Simulation summary

r²SCAN run on monoclinic Ba2O6YZr (space group C2/m) finished: lattice constant a = 10.52 Å, lattice constant b = 6.069 Å, lattice constant c = 6.110 Å, density = 5.752 g/cm³, mean distance to the nearest neighbour = 2.238 Å, β of the conventional cell = 125.4 °
HSE06 run on tetragonal Bi2O2Te (bismuth oxytelluride) (space group I4/mmm), uniaxially strained by +1% along [110] finished: lattice constant a = 3.986 Å, lattice constant c = 12.68 Å, density = 9.519 g/cm³, mean distance to the nearest neighbour = 2.551 Å, shortest distance from O to its first shell of neighbours = 2.335 Å, longest distance from O to its first shell of neighbours = 2.335 Å [lab value: unstrained Bi2O2Te (tetragonal layered, I4/mmm): a = 3.98, c = 12.7 Å]
HSE06 run on triclinic AlAsGa3P2Sb (space group P1), P = 1 GPa finished: lattice constant a = 7.672 Å, lattice constant b = 7.683 Å, lattice constant c = 7.987 Å, density = 4.538 g/cm³, mean distance to the nearest neighbour = 2.400 Å, shortest distance from P to its first shell of neighbours = 2.347 Å
r²SCAN run on tetragonal Ag2Si2Y (space group I4/mmm) finished: lattice constant a = 4.134 Å, lattice constant c = 10.75 Å, density = 6.524 g/cm³, mean distance to the nearest neighbour = 2.573 Å
HSE06+D3 run on trigonal As2F2O6Zr (space group P-3m1) finished: lattice constant a = 5.683 Å, lattice constant c = 6.093 Å, density = 3.655 g/cm³, mean distance to the nearest neighbour = 1.700 Å, shortest distance from As to its first shell of neighbours = 1.653 Å, longest distance from As to its first shell of neighbours = 1.705 Å
r²SCAN run on hexagonal N2SiSnTi4 (space group P-6m2) finished: lattice constant a = 3.047 Å, lattice constant c = 13.22 Å, density = 5.722 g/cm³, mean distance to the nearest neighbour = 2.270 Å
PBEsol run on rhombohedral S2Se2Sn5Te (space group R3m), P = 2 GPa finished: lattice constant a = 4.157 Å, lattice constant c = 50.57 Å, density = 6.209 g/cm³, mean distance to the nearest neighbour = 2.910 Å, longest distance from Sn to its first shell of neighbours = 3.082 Å, change in volume = -3.304 %
PBEsol run on cubic CmPd3 (space group Pm-3m) finished: lattice constant a = 4.089 Å, density = 13.76 g/cm³, mean distance to the nearest neighbour = 2.891 Å, shortest distance from Pd to its first shell of neighbours = 2.891 Å, longest distance from Pd to its first shell of neighbours = 2.891 Å
r2SCAN+D3(BJ) run on YHCl2 (space group P63/mmc), +0.5% uniaxial strain along [1-100] finished: lattice constant a = 3.741 Å, lattice constant c = 12.98 Å, density = 3.406 g/cm³, mean distance to the nearest neighbour = 2.464 Å, shortest distance from Y to its first shell of neighbours = 2.154 Å, longest distance from Y to its first shell of neighbours = 2.162 Å
HSE06 run on rhombohedral ordered Hg0.4Zn0.6S (space group R3m), uniaxially strained by -1% along [1-100] finished: lattice constant a = 3.935 Å, lattice constant c = 49.27 Å, density = 5.671 g/cm³, mean distance to the nearest neighbour = 2.386 Å, shortest distance from S to its first shell of neighbours = 2.333 Å, longest distance from S to its first shell of neighbours = 2.527 Å
r²SCAN run on powellite (calcium molybdate) finished: lattice constant a = 5.236 Å, lattice constant c = 11.39 Å, density = 4.253 g/cm³, mean distance to the nearest neighbour = 1.891 Å [lab value: a = 5.226, c = 11.43 Å (scheelite, 298 K, X-ray diffraction), density = 4.35 g/cm³]
PBE run on cubic Cu12DyFe (space group Fm-3c) finished: lattice constant a = 11.53 Å